DFT results

In experiments on Ti (P63/mmc), the volume is 17.66 Å³/atom (diffraction). At the EAM (force field) level, hcp Ti shows an atomic volume of 17.9 A^3/atom.